Calculated properties

Within EV93, bcc sulfur hexafluoride (Im-3m, No. 229) (under 4 GPa pressure) is found to have a calculated band gap of 7.08 eV. beta1-AlCu3 (Fm-3m, No. 225) (under biaxial strain of +1% in the (111) plane) was studied in HSE06, where its calculated band gap equals 0.00 eV. Within GW (G0W0 from HSE06), TaNaKRbSe4 (I-4, No. 82) is found to have a calculated band gap of 4.09 eV. Within vdW-DF3-opt1, IrAgS2 (R-3m, No. 166) is found to have a calculated band gap of 0.21 eV. Within PBEsol, chalcopyrite AgAlS2 (I-42d) (at 0.5 GPa) is found to have a calculated band gap of 1.84 eV. In the lab, AgAlS2 (I-42d) at ambient pressure shows a band gap of 3.13 eV (single crystal, room-temperature gap). GaAl2BN4 (R3m) was studied in HSE06, where its calculated band gap equals 3.93 eV. PbAsO2I (Cmcm, No. 63) was studied in GW (G0W0 from HSE06), where its calculated band gap equals 3.17 eV. Heusler YCu2In (Fm-3m) was studied in HSE12s, where its calculated band gap equals 0.00 eV.